DFT results

rock salt NbC was studied in WC, where its volume equals 11.1 A^3/atom. Experiment gives it a volume of 11.16 Å³/atom (diffraction).

Within MACE-MPA-0+D3(BJ) (machine-learned potential), Cd5Se2Te3 (space group Cm) is found to have a volume of 32.4 A^3/atom.

Mg7ZnO8 (space group P2/m) (-1.5% biaxial strain in the (010) plane) was studied in MACE-MPA-0+D3(BJ) (machine-learned potential), where its volume equals 9.2 A^3/atom.

Within MACE-MPA-0 (machine-learned potential), Ag1 Ho1 Se2 (space group I4_1/amd) is found to have a volume of 24.8 A^3/atom.

half-Heusler ThPtSn was studied in AM05, where its volume equals 25.4 A^3/atom.

cubic perovskite YRh3B was studied in SevenNet-l3i5 (machine-learned potential), where its volume equals 15.0 A^3/atom. In the lab, it shows a volume of 14.44 Å³/atom (diffraction).

Within MACE-MPA-0 (machine-learned potential), ordered In0.6Ga0.4Sb (space group R3m) (biaxially strained by +0.75% in the (0001) plane) is found to have a volume of 33.9 A^3/atom.

tetragonal PbTiO3 (space group P4mm) was studied in PET-MAD-S 1.6 (machine-learned potential) (remark: doubtful: it relaxed to a cell whose proportions differ from the given one's by over 8%), where its volume equals 13.1 A^3/atom. Experiment gives PbTiO3 (P4mm) a volume of 12.67 Å³/atom (158 K, diffraction).

In2Ga2SSe3 (space group P3m1) (+2% biaxial strain in the (0001) plane) was studied in PBE+D4, where its volume equals 26.6 A^3/atom.

Bi1 Ga2 In1 O6 (space group R-3) (R-3 configuration, 100% heteroatomic pairs) was studied in SevenNet-l3i5 (machine-learned potential), where its volume equals 12.4 A^3/atom.

Within r²SCAN, Mo1 N5 Zr4 (space group Immm) is found to have a volume of 11.7 A^3/atom.

Lu1 Sc1 Se8 Ta2 (space group Cm) (biaxially strained by -1.5% in the (010) plane) was studied in MACE-MPA-0+D3(BJ) (machine-learned potential), where its volume equals 24.5 A^3/atom.

Within GGA-PBEsol, Ag1 Al1 Mo3 Nb3 (space group Pmm2) is found to have a volume of 16.1 A^3/atom.

In1 N4 Sc2 Y1 (space group I4/mmm) was studied in GGA-PBE, where its volume equals 12.9 A^3/atom.

Within GGA-PBE, La2 Mg1 O4 (space group I4/mmm) is found to have a volume of 13.9 A^3/atom.

Within EAM (force field), Au (at 4 GPa) is found to have a volume of 17.5 A^3/atom. Measurements on Au (Fm-3m) at ambient pressure find a volume of 16.96 Å³/atom (diffraction).

Within PET-OMat-S+D3(BJ) (machine-learned potential), CdS (space group P63mc) (at 0.5 GPa) is found to have a volume of 25.0 A^3/atom. Measurements on CdS (F-43m) at ambient pressure find a volume of 24.81 Å³/atom (diffraction).

Within GGA-PBE, PdNiSi (space group F-43m) is found to have a volume of 14.7 A^3/atom.

In2TeSe (space group P4/mmm) (at 3 GPa) was studied in MACE-MPA-0 (machine-learned potential), where its volume equals 24.1 A^3/atom.

Within MACE-MPA-0 (machine-learned potential), In7GaAs8 (space group Pm) (-0.75% biaxial strain in the (001) plane) is found to have a volume of 28.7 A^3/atom.

Hf3GeO8 (space group P2/m) was studied in GGA-PBE, where its volume equals 12.1 A^3/atom.

Within LDA, ZrPCl (space group P3m1) (+1.2% biaxial strain in the (0001) plane) is found to have a volume of 22.4 A^3/atom.

Within GGA-PBEsol, hexagonal Pd2Ge (biaxially strained by +3% in the (10-10) plane) is found to have a volume of 15.1 A^3/atom.

Within MACE-MPA-0 (machine-learned potential), La1 Lu1 O6 Sc2 (space group P-3m1) is found to have a volume of 14.2 A^3/atom.